{"compound": "AsSeI", "space_group": "P3m1, #156", "method": "rev-vdW-DF2", "bulk modulus [GPa]": 27}
{"compound": "BaCaLa2Ir intermetallic", "space_group": "P4/mmm, #123", "method": "optB88-vdW", "elastic constant C33 [GPa]": 75.33, "elastic constant C44 [GPa]": 15.23, "Poisson's ratio (Hill average)": 0.307, "longitudinal speed of sound in a polycrystal [km/s]": 3.573, "transverse speed of sound in a polycrystal [km/s]": 1.885, "elastic Debye temperature [K]": 187.9}
{"compound": "Hf2Ta2CN2", "space_group": "Imm2, #44", "method": "GGA-PBEsol", "elastic Debye temperature [K]": 459.4}
{"compound": "tantalum ruthenium silicide TaRu3Si2", "space_group": "P4/mmm, #123", "method": "WC", "density of states within about 0.2 eV of the Fermi level [states/eV per atom]": 0.557}
{"compound": "K2Mg2PBi", "space_group": "P4mm, #99", "method": "LDA", "volume [Å³ per atom]": 27.4}
{"compound": "indium titanium oxide In2Ti2O7", "space_group": "C2/m, #12", "method": "GGA-PBEsol", "calculated band gap [eV]": 3.21}
{"compound": "niobium osmium arsenide NbOsAs", "space_group": "F-43m, #216", "method": "PET-OMat-S (machine-learned potential)", "longitudinal speed of sound in a polycrystal [km/s]": 5.052, "transverse speed of sound in a polycrystal [km/s]": 2.472, "elastic Debye temperature [K]": 313.9}
{"compound": "MgBeSn2P2As2", "space_group": "P1, #1", "system": "+3% biaxial strain parallel to (001)", "method": "r²SCAN", "lowest optical phonon at the zone centre (negative if imaginary) [cm⁻¹]": 85.23}
{"compound": "MgCd4S2Se3", "space_group": "Imm2, #44", "system": "-1.5% biaxial strain parallel to (001)", "method": "HSE", "calculated smallest direct gap [eV]": 1.944}
{"compound": "MgMnPt2 intermetallic", "space_group": "Pmmm, #47", "system": "+1.5% strain applied along the [110] axis", "method": "r²SCAN", "longest distance from Mg to its first shell of neighbours [Å]": 2.981, "mean transverse strain [%]": -0.506}
{"compound": "cesium lead bromide Cs2PbBr4", "space_group": "C2/m, #12", "system": "+2% biaxial strain parallel to (010)", "method": "r²SCAN", "energy relative to the unstrained cell [meV/atom]": 2.645, "mean in-plane stress, positive in tension [GPa]": 0.515}
{"compound": "Ni2Ag3 intermetallic", "space_group": "R-3m, #166", "method": "GGA-PBEsol", "transverse speed of sound in a polycrystal [km/s]": 2.260, "elastic Debye temperature [K]": 312.3}
{"compound": "Sr2MgSe3", "space_group": "Immm", "system": "on the lattice of Ca2MgSe3", "method": "r²SCAN", "median energy of the optical transitions [eV]": 6.647}
{"compound": "B4P3Sb", "space_group": "Amm2", "system": "+0.75% uniaxial strain along [001]", "method": "PET-MAD-S 1.6 (machine-learned potential)", "volume [Å³ per atom]": 13.2}
{"compound": "InGaSSe2", "space_group": "Cc, #9", "system": "-1% biaxial strain parallel to (010)", "method": "GGA-PBEsol", "remark": "doubtful", "mean electronic relative permittivity": 7.758, "long-wavelength refractive index (mean over directions)": 2.785}
{"compound": "hcp argon", "space_group": "P6_3/mmc, #194", "system": "P = 2 GPa", "method": "PBEsol+D3(BJ)", "volume [Å³ per atom]": 27.6}
{"compound": "Zr2S2SeTe", "space_group": "P3m1", "method": "HSE", "remark": "doubtful: it includes the strain energy of another functional's geometry", "energy of formation [eV per atom]": -1.52}
{"compound": "tetragonal zircon BiVO4", "space_group": "I41/amd", "system": "+1.6% biaxial strain in the (001) plane", "method": "GGA-PBEsol", "energy relative to the unstrained cell [meV/atom]": 3.977, "mean in-plane stress, positive in tension [GPa]": 2.675}
{"compound": "TaNbMoRh intermetallic", "space_group": "P4mm, #99", "method": "optB88-vdW", "energy of formation [eV per atom]": -0.30}
{"compound": "W3Ni2 intermetallic", "space_group": "C2/m, #12", "method": "HSE", "remark": "without LO-TO splitting", "top optical phonon [cm⁻¹]": 268}
{"compound": "AuPd intermetallic", "space_group": "P-6m2, #187", "method": "GGA-PBEsol", "remark": "doubtful", "density [g/cm³]": 15.94}
{"compound": "Sn2S2SeTe", "space_group": "P3m1, #156", "system": "in the unit cell of Zr2S2SeTe", "method": "r²SCAN+rVV10", "mean distance to the nearest neighbour [Å]": 2.669, "mean distance from the Sn site to its first shell of neighbours [Å]": 2.638}
{"compound": "MnFe7 intermetallic", "space_group": "Fm-3m, #225", "system": "in the unit cell of MnNi7", "method": "LDA", "net moment [μB per atom]": 0.00}
{"compound": "lutetium cobalt iridium germanide LuCoIrGe2", "space_group": "I-4m2, #119", "method": "GGA-PBEsol", "remark": "without LO-TO splitting", "top optical phonon [cm⁻¹]": 308}
{"compound": "hexagonal gallium monophosphide", "system": "+1.6% strain applied along the [11-20] axis", "experiment": "GaP (P63mc): band gap = 2.19 eV (nanostructure, film, 10 K, photoluminescence excitation)", "method": "GLLB-SC", "calculated smallest direct gap [eV]": 2.036}
{"compound": "CaRuGa2 intermetallic", "space_group": "P4/mmm, #123", "method": "PBEsol+DMFT", "calculated band gap [eV]": 0.00}
{"compound": "ZrClBr2", "space_group": "Ama2", "method": "r²SCAN+D3(BJ)", "energy of formation [eV per atom]": -1.89}
{"compound": "indium tin antimonide InSnSb", "space_group": "P3m1, #156", "system": "uniaxially strained by +1.5% along [0001], zero transverse strain", "method": "HSE", "lowest optical phonon at the zone centre (negative if imaginary) [cm⁻¹]": 68.24}
{"compound": "InAl5P3Sb3", "space_group": "P3m1, #156", "method": "HSE", "volume [Å³ per atom]": 25.5}
{"compound": "La2Rh2Ag", "space_group": "P2/m", "method": "GGA-PBEsol", "remark": "doubtful: it relaxed to a cell whose proportions differ from the given one's by over 8%", "elastic Debye temperature [K]": 176.4}
{"compound": "Sr4TeSI2", "space_group": "P2/m", "method": "PET-OMat-S (machine-learned potential)", "volume [Å³ per atom]": 35.4}
{"compound": "HgTeSeS", "space_group": "C2/m", "method": "LDA", "remark": "doubtful: it relaxed to a cell whose proportions differ from the given one's by over 8%", "bulk modulus [GPa]": 43}